Simulation summary

formula, symmetry, system, method, remark, result, lab value
TiWRu3Co3, P-4m2, +2% biaxial strain in the (100) plane, DFT-r2SCAN, -, average DOS within approximately ±0.2 eV of the Fermi level 1.066 states/eV per atom; E_strained − E_unstrained 9.207 meV per atom; average in-plane stress (σxx + σyy)/2 (tensile > 0) 5.738 GPa, -
monoclinic Ni2Co3Mo5, Cm, P = 10 GPa, HSE12s, -, mean atomic volume 12.3 A^3/atom, -
CaIrO3-type MgSiO3, -, uniaxial strain ε = +2.4% along [100], WC, -, calculated lowest direct bandgap 4.808 eV, "unstrained MgSiO3 (enstatite, Pbca): band gap 8.8 eV (300 K, normal-incidence specular reflectance)"
tetragonal Ni3Pd2PtCr4, P4mm, -, DFT (LDA), not the ground state, average DOS within approximately ±0.2 eV of the Fermi level 1.245 states/eV per atom, -
body-centered cubic Ar, -, -, HSE06+D3, -, mean atomic volume 44.6 A^3/atom, -
tetragonal Ga5Pd, I4/mcm, -, MVS, -, average DOS within approximately ±0.4 eV of the Fermi level 0.231 states/eV per atom, -
Mo2Pd2GeSi, Pmc21, -, DFT-r2SCAN, -, D_calc 9.553 g/cc; nearest-neighbor distance averaged over all atoms 2.453 angstrom; length of lattice vector a 3.946 angstrom; lattice constant b 7.398 angstrom; cell parameter along the c axis 6.019 angstrom; average distance from the Mo site to its 13 nearest neighbors 2.876 angstrom, -
hexagonal La2Te2HF, P-6m2, -, rSCAN, -, mean atomic volume 23.6 A^3/atom, -
orthorhombic Cu2Nb, Immm, -, DFT-PBEsol, -, ΔHf 0.11 eV/atom, -
trigonal Co2IrZr3, P-3m1, -, DFT-r2SCAN, not the ground state, average DOS within approximately ±0.4 eV of the Fermi level 0.536 states/eV per atom; electron spin polarization in an energy window around EF 47.13 %; highest spin magnetic moment among all atomic sites 1.593 Bohr magnetons, -
tetragonal Ir3PtZr2Si4, P-4m2, with the lattice vectors of Zr2PtNi3Si4, HISS+SOC, -, average DOS within approximately ±0.2 eV of the Fermi level 0.237 states/eV per atom, -
monoclinic Y3La3P2As4, C2, uniaxial strain ε = +3% along [010], DFT-r2SCAN, -, length of lattice vector a 7.270 angstrom; lattice constant b 13.04 angstrom; cell parameter along the c axis 7.269 angstrom; D_calc 5.361 g/cc; nearest-neighbor distance averaged over all atoms 2.951 angstrom; shortest As nearest-neighbour distance 2.919 angstrom, -
orthorhombic SiS2, Ibam, -4.5% biaxial strain in the (010) plane, rev-vdW-DF2, -, calculated band gap Eg 2.47 eV, -
cubic GaWBa2O6, Fm-3m, -, PET-MAD-S 1.6 (machine-learned potential), -, bulk modulus B0 158 GPa, -
tetragonal CBr4, I-42m, P = 2 GPa, DFT (LDA), -, mean atomic volume 23.5 A^3/atom, CBr4 (C2/c) at ambient pressure: volume 31.88 Å³/atom (diffraction)
tetragonal GaZnMg4, P4/mmm, uniaxial strain ε = +3% along [100], DFT-r2SCAN, -, mean atomic volume 19.7 A^3/atom, -